DFT results

- orthorhombic CsAgTe [Pnma]: HSE06+D3 heat of formation -0.72 eV/atom
- tetragonal LuNiPH [P4/nmm]: r2SCAN meta-GGA V/N 12.2 Å³/atom
- hexagonal Ba3SrTa2O9 [P6_3/m], gap: G0W0: the Bethe-Salpeter equation (on r²SCAN's bands) BSE binding energy of the lowest singlet exciton 1.349 eV, energy of the first bright exciton relative to the lowest singlet exciton 259 meV, E(first non-dark singlet) − E(S1) 259 meV, total oscillator strength density of the lowest-lying bright exciton 0.16 per nm³, oscillator strength of the first bright exciton along its strongest polarization direction 0.2 per nm³, exciton singlet–triplet splitting 105.8 meV
- zinc-blende GaP [F-43m]: HSE06 hybrid DFT calculated lowest direct bandgap 2.80 eV [measured: smallest direct gap = 2.89 eV (zincblende, 0 K)]
- orthorhombic Ca2Pt2Al [Immm]: r2SCAN meta-GGA V/N 21.2 Å³/atom
- Na2HfH6 [P-62m]: r2SCAN meta-GGA heat of formation -0.14 eV/atom
- orthorhombic SrZn4O5 [Amm2]: DD-RSH-CAM with spin-orbit coupling offset of the lowest direct gap above the band gap calculated with DD-RSH-CAM 0.00 eV
- cubic WTc2Sn [Fm-3m]: r2SCAN meta-GGA V/N 15.8 Å³/atom
- tetragonal NaW2O6 [P4/mmm]: r2SCAN meta-GGA V/N 12.5 Å³/atom
- wurtz-kesterite Li2ZnSnSe4: HSE06 hybrid DFT calculated energy band gap 2.60 eV [measured: band gap = 2.0 eV (monoclinic)]
- β-Pt2Si: r2SCAN meta-GGA V/N 14.6 Å³/atom [measured: Pt2Si (I4/mmm): volume = 15.49 Å³/atom (diffraction)]
- trigonal Sr7Ge2Te2S7 [P3m1]: r2SCAN meta-GGA magnetic moment per atom 0.00 μB per atom
- BaRe2O8 [R-3]: r2SCAN meta-GGA magnetic moment per atom 0.00 μB per atom
- half-Heusler TaCoSb: PBEsol, fully quasi-harmonic full-QHA αV/3 at 300 K (PBEsol) 10.0 ppm/K
- ThIr2 [Fd-3m]: r²SCAN, from the Fermi surface average unscreened plasma frequency 4.13 eV
- monoclinic Ca8Si19O40F12 [P2]: r2SCAN meta-GGA mass density 2.71 g/cm3, E_compound − E_competing phases 38 meV atom⁻¹, crystal binding energy relative to isolated atoms 6.20 eV/atom
- monoclinic Sr2PbWO6 [P2_1/c]: r2SCAN meta-GGA V/N 15.0 Å³/atom
- orthorhombic NbNi2Ir [Pmmn]: r2SCAN meta-GGA magnetic moment per atom 0.00 μB per atom
- orthorhombic KWO2N [Pbcm], start: r²SCAN: GW (G₀W₀@r²SCAN) calculated energy band gap 4.38 eV
- rhombohedral BaThP2 [R-3m]: HSE06 hybrid DFT V/N 29.7 Å³/atom
- trigonal Sn5Sb4Te3 [P3m1]: r²SCAN+rVV10 calculated energy band gap 0.00 eV
- Rb2CuScBr6 [Fm-3m]: r2SCAN meta-GGA mass density 4.20 g/cm3, crystal binding energy relative to isolated atoms 3.39 eV/atom
- cubic CdO2: r²SCAN+rVV10 heat of formation -0.72 eV/atom
- monoclinic S3Br2 [P2/c]: r²SCAN+rVV10 V/N 28.1 Å³/atom
- rhombohedral Ni3InSnS2 [R-3m]: r2SCAN meta-GGA ωp,min over all directions 2.48 eV, largest principal value of the plasma frequency tensor 4.36 eV, vF (rms) 4.64 10⁵ m/s, ρλ product 16.0 10⁻¹⁶ Ω m², resistivity × electron MFP, best axis 12.6 10⁻¹⁶ Ω m², ρλ along the worst axis 35.7 10⁻¹⁶ Ω m²
- cubic MgRhSn [F-43m]: a learned potential, at 300 K with vibrations, on a structure that the potential relaxed and DFT didn't mean atomic volume at T = 300 K from a machine-learned force field with lattice vibrations 19.89 Å³/atom
- Lu3GaZr2F20 [Pmn21]: r2SCAN meta-GGA mass density 4.43 g/cm3, E_compound − E_competing phases 47 meV atom⁻¹, crystal binding energy relative to isolated atoms 5.71 eV/atom
- Pb2OSe [P21/m]: r²SCAN+rVV10 mass density 8.70 g/cm3, crystal binding energy relative to isolated atoms 3.82 eV/atom
- tetragonal LiTi3In2 [P4/mmm]: r2SCAN meta-GGA heat of formation -0.17 eV/atom
- Nb2CAs MAX phase [P63/mmc]: r2SCAN meta-GGA ρph(300 K) along the best-conducting direction (r2SCAN) 14.88 uOhm cm
- orthorhombic LiB6 [Cmmm]: HSE06 hybrid DFT calculated lowest direct bandgap 2.89 eV
- CaLa4Ti4O15 [P-3c1]: r2SCAN meta-GGA magnetic moment per atom 0.00 μB per atom